First-principles data

1. tetragonal cesium azide: HSE06 calculated bandgap 5.45 eV
2. W2NiC2 in I4/mmm: r2SCAN bulk modulus B0 278 GPa
3. trigonal PbGeTeO₆ in #149: r²SCANh volume per atom 13.6 Å³/atom
4. orthorhombic NaAcTc₂O₆ in #63: r²SCAN+rVV10 magnetic moment per atom 0.00 μB per atom
5. CuAlSi2P4 in I-42m: HSE06 calculated smallest direct band-gap energy Eg,dir 1.25 eV
6. InRhO₃ perovskite: r²SCAN+rVV10 magnetic moment per atom 0.00 μB per atom
7. tetragonal Cs₂MnVO₄ in #82: r²SCAN+rVV10 magnetic moment per atom 0.50 μB per atom
8. monoclinic PBrCl₃ in #8: r²SCAN+D4 ΔEf -0.68 eV atom⁻¹
9. tetragonal NaInTe₂ in #140, element: Na: PBEsol, harmonic minimum PBEsol ω_opt at Γ (< 0 if imaginary) 46 cm-1, ω_max(Γ) (PBEsol, no NAC) 188 cm-1, lowest phonon frequency at cell-doubling q-points (PBEsol, negative if imaginary) 25 cm-1, GGA-PBEsol frequency of the leading phonon instability (negative, 0 if absent) 0 cm-1, maximum lattice vibrational frequency at the PBEsol level 193 cm-1, centroid of the PBEsol phonon density of states 93 cm-1
10. rhombohedral YCuAl₂ in #166: r2SCAN magnetic moment per atom 0.00 μB per atom
11. trigonal GdAlGeH in #156: r2SCAN largest local moment 6.94 μB, saturation magnetic polarisation Js 0.00 T, magnitude of the spin polarisation of the Fermi-level density of states 0.0 %, magnetic energy difference ΔE = E_other − EFM (lowest-energy other order) -35 meV per magnetic atom
12. Ba2MgOsO6 in Fm-3m: r2SCAN largest local moment 0.89 μB, saturation magnetic polarisation Js 0.18 T, magnitude of the spin polarisation of the Fermi-level density of states 100 %, magnetic energy difference ΔE = E_other − EFM (lowest-energy other order) 17 meV per magnetic atom
13. Mn5Ni4Be2Sb in P4/mmm: r²SCAN+rVV10 crystal density 7.22 g/cm³, energy relative to competing phases 58 meV atom⁻¹, crystal binding energy relative to isolated atoms 4.20 eV atom⁻¹, DOS at the Fermi level 0.29 per eV per atom
14. orthorhombic RuVO₅ in #63: r²SCAN+U volume per atom 15.3 Å³/atom
15. rhombohedral BaPb₂TeO₆ in #148: r²SCANh magnetic moment per atom 0.00 μB per atom
16. monoclinic Sr₂MnMoO₆ in #14: r²SCAN+U+rVV10 ΔEf -2.67 eV atom⁻¹
17. orthorhombic BaPd₅Ge₃ in #63: r2SCAN ΔEf -0.65 eV atom⁻¹
18. BaGeBr6 in R-3: HSE06 calculated smallest direct band-gap energy Eg,dir 1.99 eV
19. Hg2As2O3 in I213: HSE06+D3 magnetic moment per atom 0.00 μB per atom
20. hexagonal FeNi₃ in #194: PBE volume per atom 11.1 Å³/atom [expt.: FeNi3 (Pm-3m): volume = 11.14 Å³/atom (diffraction)]
21. TlOBr in R-3m: vdW-DF3-opt2 exfoliation energy per unit area 16.1 meV/Å^2
22. rhombohedral Sn₂Mo₃O₈ in #160: r²SCAN+rVV10 calculated smallest direct band-gap energy Eg,dir 1.31 eV
23. tetragonal ThHfO₄ in #88: HSE06 calculated smallest direct band-gap energy Eg,dir 6.65 eV
24. orthorhombic Li₅Cr₃O₈ in #22: r²SCAN+U crystal density 3.95 g/cm³, energy relative to competing phases 30 meV atom⁻¹, DOS at the Fermi level 0.21 per eV per atom
25. orthorhombic La₂YGe₆ in #25: r2SCAN volume per atom 23.2 Å³/atom
26. monoclinic Tl₄GeS₄ in #9: r2SCAN electronic dielectric permittivity εel (r2SCAN meta-GGA) 7.70
27. hexagonal NiIBr in #186: r²SCAN+rVV10 volume per atom 26.2 Å³/atom
28. monoclinic CuMn₂F₆ in #14: r²SCAN+U ΔEf -2.59 eV atom⁻¹
29. rhombohedral Mn₂TiIrO₆ in #146: r²SCAN+U ΔEf -2.07 eV atom⁻¹
30. monoclinic praseodymium(III) oxide in #12: HSE06 (remark: 4f levels left out) calculated smallest direct band-gap energy Eg,dir 5.15 eV
31. monoclinic La₂MgMnO₆ in #14: r²SCAN+U volume per atom 11.7 Å³/atom
32. orthorhombic Ni(CN)₂ in #42: r2SCAN volume per atom 16.3 Å³/atom